First-principles data

Calculations on trigonal RhOSe [P3̄m1] with r2SCAN+rVV10 yield an average volume per atom of 16.4 Å^3/atom.
Calculations on tetragonal ZrNbO₄ [I4₁md] with r²SCAN yield an average volume per atom of 12.4 Å^3/atom.
Calculations on monoclinic Mo₈O₂₁ [C2] with r2SCAN+U yield an average volume per atom of 14.5 Å^3/atom.
With r²SCAN, we obtain for orthorhombic Hf₂Ni₅N [Cmcm] an average volume per atom of 12.5 Å^3/atom.
Calculations on triclinic SbBSeS₃ [P1̄] with r2SCAN+rVV10 yield an average volume per atom of 24.4 Å^3/atom.
Calculations on tetragonal Ta₃Os₂C₃ [I4/mmm] with r²SCAN yield an average volume per atom of 12.0 Å^3/atom.
Calculations on trigonal TiInC [P3m1] with r²SCAN yield an average volume per atom of 15.6 Å^3/atom.
Calculations on orthorhombic CaYPt₂ [Cmcm] with revTPSS yield an average volume per atom of 22.4 Å^3/atom.
With r²SCAN, we obtain for orthorhombic LaNbSn₂ [Pmmm] an average volume per atom of 27.1 Å^3/atom.
Calculations on tetragonal ScCd₂Sn [P4/mmm] with r2SCAN+rVV10 yield an average volume per atom of 21.4 Å^3/atom.
With r²SCAN, we obtain for hexagonal RhOCl [P6₃mc] an average volume per atom of 15.3 Å^3/atom.
Calculations on cubic ZrNH [F4̄3m] with r²SCAN yield an average volume per atom of 10.5 Å^3/atom.
With r²SCAN, we obtain for Mo7B2 [P4/mbm] an average volume per atom of 13.8 Å^3/atom.
Calculations on orthorhombic BaSrY₂S₅ [Pnma] with r²SCAN yield an average volume per atom of 26.4 Å^3/atom.
In the lab, As2Se3 (P21/c) shows a volume of 25.62 Å³/atom (diffraction). Calculations on As2Se3 [R-3m] with r2SCAN+D4 yield an average volume per atom of 23.2 Å^3/atom.
With r2SCANh, we obtain for Be2B2O5 [C2] an average volume per atom of 6.9 Å^3/atom.